Simulation summary

With rSCAN, we obtain for face-centered cubic elemental antimony an atomic volume of 27.3 Å3/atom. In experiments on Sb (Fm-3m), the volume is 24.49 Å³/atom (diffraction).
Calculations on MnO₂ (manganese(IV) oxide) in Pnnm, no. 58 with rev-vdW-DF2 yield an atomic volume of 9.2 Å3/atom. When MnO2 (P42/mnm) is measured, the volume is 9.26 Å³/atom (diffraction).
With PBE+D3, we obtain for AlB₇N₈ in P6̄m2, no. 187 (at 1 GPa) an atomic volume of 9.8 Å3/atom.
With PET-OMat-S (machine-learned potential), we obtain for C₃HfTa₂ in C2/m, no. 12 (-1.5% uniaxial strain along [010]) an atomic volume of 11.5 Å3/atom.
Calculations on B₂InN₃ in Fmm2, no. 42 with rev-vdW-DF2 yield an atomic volume of 11.0 Å3/atom.
With PBE, we obtain for NbO₁₀Ta₂V in Pm, no. 6 (-2.4% biaxial strain in the (001) plane) an atomic volume of 13.4 Å3/atom.
With PBE+D3, we obtain for wurtzite indium monoarsenide in P6₃mc, no. 186 an atomic volume of 28.8 Å3/atom. In the lab, InAs (F-43m) shows a volume of 27.79 Å³/atom (diffraction).
With PBEsol, we obtain for hexagonal diamond Si in P63/mmc an atomic volume of 20.1 Å3/atom. Measurements on Si (Fd-3m) find a volume of 20.02 Å³/atom (298 K, diffraction).
Calculations on hexagonal GaInO₃ in P6₃/mmc, no. 194 with SevenNet-l3i5 (machine-learned potential) yield an atomic volume of 12.0 Å3/atom. Experiment gives GaInO3 (P63/mmc) a volume of 11.42 Å³/atom (diffraction).
Calculations on ordered In₀.₅Ga₀.₅P in P3m1, no. 156 with LDA yield an atomic volume of 22.2 Å3/atom.
Calculations on ordered SbSBr₀.₂₅I₀.₇₅ in Pm, no. 6 (-0.5% uniaxial strain along [001]) with PBE+D3(BJ) yield an atomic volume of 28.1 Å3/atom.
Calculations on ordered Hf₀.₂Ti₀.₈N in Immm, no. 71 (at 4 GPa) with GFN1-xTB (tight binding) yield an atomic volume of 9.2 Å3/atom.
With PET-OMat-S (machine-learned potential), we obtain for manganese metatitanate-I (-4.5% biaxial strain in the (0001) plane) an atomic volume of 10.7 Å3/atom. Measurements on unstrained MnTiO3 (R-3) find a volume of 10.89 Å³/atom (diffraction).
Calculations on AlAsGa₃N₂P in Cm, no. 8 (+0.75% biaxial strain in the (010) plane) with LDA yield an atomic volume of 15.5 Å3/atom.
Calculations on Co₃GeRuSi₃ in R3, no. 146 (-0.75% biaxial strain in the (0001) plane) with PET-OMat-S (machine-learned potential) yield an atomic volume of 11.8 Å3/atom.
With PET-OMAD-S (machine-learned potential), we obtain for ordered Hf₀.₂₅Zr₀.₇₅O₂ in P4̄m2, no. 115 an atomic volume of 11.0 Å3/atom.